Computed values

PET-MAD-S 1.6+D3(BJ) (machine-learned potential) run on urea phase IV (CH₄N₂O), external pressure of 1 GPa (remark: without LO-TO splitting) finished: highest zone-center phonon frequency = 3606 cm-1
B1WC run on Li₃CeSb₂ (lithium cerium antimonide) in P3̄m1, [112̄0]–[11̄00] shear strain: +3.6% finished: calculated band gap = 0.49 eV
DFT-PBEsol run on V₃MoN₂ (vanadium molybdenum nitride) in P3m1 finished: bulk modulus = 262 GPa
DFT-r2SCAN run on La₅As₄Bi in I4/mmm, uniaxial strain ε = -3% along [110] finished: volume = 30.5 Å³/atom
MACE-MPA-0 (machine-learned potential) run on Sr-Ni-Al compound SrNiAl₂ in Cmcm finished: lowest optical phonon at the zone centre (negative if imaginary) = 79.47 cm⁻¹
MACE-MPA-0 (machine-learned potential) run on Mn-Ga compound Mn₅Ga₃ in I4/mcm finished: formation energy = -0.03 eV/atom
PBEsol+DMFT run on Zr₄Ti₂BSb₂ in Amm2, -1% (100) biaxial strain finished: largest lasting moment of a d shell in the paramagnet = 0.077 μB, largest instantaneous moment of a d shell = 1.617 μB, mass enhancement of the quasiparticles = 1.069
DFT-HSE06 run on hexagonal ZrO, external pressure of 20 GPa finished: calculated band gap = 0.00 eV
SevenNet-l3i5 (machine-learned potential) run on NbRu5CuAl5 in I-4m2 (remark: without LO-TO splitting) finished: highest zone-center phonon frequency = 325 cm-1
DFT (LDA) run on Sc₂TeS in R3m, +1% (101̄0) biaxial strain (remark: doubtful: the k-mesh, or the interpolation on it, may be too coarse) finished: density of states within about 0.2 eV of the Fermi level = 0.249 states/eV per atom, mean Fermi velocity = 2.673 10⁵ m/s
DFT-HSE06 run on TiMo₂TaSi₄ (titanium molybdenum tantalum silicide) in Pmm2, +2.4% (100) biaxial strain finished: calculated band gap = 0.00 eV
HSE03 run on Ta₂ZrS₂Se₄ in P3m1 finished: calculated band gap = 0.00 eV
MACE-MPA-0 (machine-learned potential) run on Dy-Ti-In-Ga compound DyTi₂InGa₃ in Fmm2, [001]–[010] shear strain: +3.6% finished: energy relative to the unstrained cell = 2.558 meV/atom, shear stress = 1.215 GPa
PET-OMat-S (machine-learned potential) run on Fe-Ni compound Fe₃Ni₅ in P4/mmm finished: bulk modulus = 166 GPa
DFT (LDA) run on Nb₂W₂S₅Se₃ in P3m1, external pressure of 3 GPa finished: density of states within about 0.4 eV of the Fermi level = 0.453 states/eV per atom
BEEF-vdW run on TlRhS₂ (thallium rhodium sulfide) in R3m finished: volume = 21.3 Å³/atom
r2SCAN+rVV10 run on C₃H₆O in P2₁/c, external pressure of 3 GPa finished: volume = 6.9 Å³/atom; vs measured: C3H6O (P21/c) at ambient pressure: volume 8.91 Å³/atom (100 K, diffraction)
PET-OMat-S (machine-learned potential) run on CuZnO₂ (copper zinc oxide) in P3m1, uniaxial strain ε = +1% along [11̄00] finished: volume = 12.1 Å³/atom
DFT-HSE06 run on Fe₆SiC₂F₆ in P3̄1m, in the Ti₆SiC₂F₆ lattice finished: largest spin moment on one atom = 3.381 μB
r2SCAN+D3(BJ) run on 3R-Lu₂CCl₂ finished: calculated band gap = 1.21 eV
DD-PBE0 run on K2CaBr4 in I4/mmm finished: calculated band gap = 6.71 eV
DFT-r2SCAN run on TaW3Mo4Ru4Pt4 in Immm, -1.5% biaxial strain in the (001) plane finished: volume = 14.7 Å³/atom
r2SCAN+D4 run on simple hexagonal Si, initial space group Cmcm finished: density of states within about 0.4 eV of the Fermi level = 0.364 states/eV per atom, energy relative to the P6/mmm structure = 2.30 meV/atom
PET-OMat-S (machine-learned potential) run on LuFeC2 in P4/nmm finished: volume = 10.9 Å³/atom
PET-OMAD-S (machine-learned potential) run on TiWO₅ (titanium tungsten oxide) in Pmc2₁ finished: lowest optical phonon at the zone centre (negative if imaginary) = 70.75 cm⁻¹
MACE-MPA-0 (machine-learned potential) run on KAu₂AsO₄ in I222 finished: volume = 18.8 Å³/atom
DFT-PBEsol run on La-Ni-Ga-Al compound La₂Ni₄GaAl₃ in P4̄m2 (remark: without LO-TO splitting) finished: highest zone-center phonon frequency = 326 cm-1
MACE-MPA-0 (machine-learned potential) run on MnFe5Al4 in P4/mmm finished: formation energy = -0.25 eV/atom
DFT-PBEsol run on YInN₂ (yttrium indium nitride) in C2/m finished: volume = 13.5 Å³/atom
DFT-PBEsol run on ZnCdSi₂As₄ in I4̄ finished: elastic constant C13 = 55.26 GPa, elastic constant C33 = 99.62 GPa, elastic constant C44 = 49.95 GPa, Poisson's ratio (Hill average) = 0.275, longitudinal speed of sound in a polycrystal = 4.963 km/s, transverse speed of sound in a polycrystal = 2.764 km/s
rVV10 run on C₆FI₂N₃O₆ in C2, uniaxial strain ε = -2% along [001] finished: volume = 15.8 Å³/atom
HISS+SOC run on ScTaS₄ (scandium tantalum sulfide) in P2/m, +1.6% (100) biaxial strain finished: calculated band gap = 1.25 eV